Simulation summary

Within PBEsol, B20 CoSi is found to have a shear modulus (VRH average) of 128.3 GPa, a Young's modulus (Voigt–Reuss–Hill average) of 327.1 GPa, an elastic modulus C11 of 408.2 GPa, an elastic modulus C12 of 159.1 GPa, an elastic modulus C44 of 130.8 GPa and an isotropic Poisson ratio (VRH) of 0.275. In experiments on it, the C11 is 345.3 GPa (single crystal, 300 K), the C12 is 131.3 GPa (single crystal, 300 K) and the C44 is 115.9 GPa (single crystal, 300 K).
Within EAM (force field), TiWMoAl [F-43m] is found to have a shear modulus (VRH average) of 55.73 GPa, a Young's modulus (Voigt–Reuss–Hill average) of 149.9 GPa, an elastic modulus C11 of 207.5 GPa, an elastic modulus C12 of 137.2 GPa, an elastic modulus C44 of 75.94 GPa and an isotropic Poisson ratio (VRH) of 0.344.